Computed values

When orthorhombic LaPb2NbO6 (Pmm2) is calculated with SevenNet-l3i5 (machine-learned potential), the V/N is 18.3 Å^3/atom. When BaPdZnAs2 (C2/m) (+1.6% biaxial strain in the (001) plane) is calculated with DFT-PBE, the V/N is 23.2 Å^3/atom. We ran DFT-PBE on orthorhombic PbCdSSe (Pmm2) and found that its V/N is 27.4 Å^3/atom. We ran GFN1-xTB (tight binding) on C3Si5 (R3m) and found that its V/N is 13.6 Å^3/atom. We ran SevenNet-0 (machine-learned potential) on monoclinic Ag2CuSn (Pm) (+1.2% biaxial strain in the (001) plane) and found that its V/N is 17.9 Å^3/atom. We ran DFT-PBEsol on Ge3SiO8 (P2/m) and found that its V/N is 9.0 Å^3/atom. We ran r²SCAN+SOC on CsCu2I3 (Cmcm) and found that its V/N is 35.8 Å^3/atom. When it is measured, the volume is 34.94 Å³/atom (diffraction). When hexagonal FeTaS4 (P-6m2) (+3% biaxial strain in the (0001) plane) is calculated with PBE+D3(BJ), the V/N is 18.1 Å^3/atom.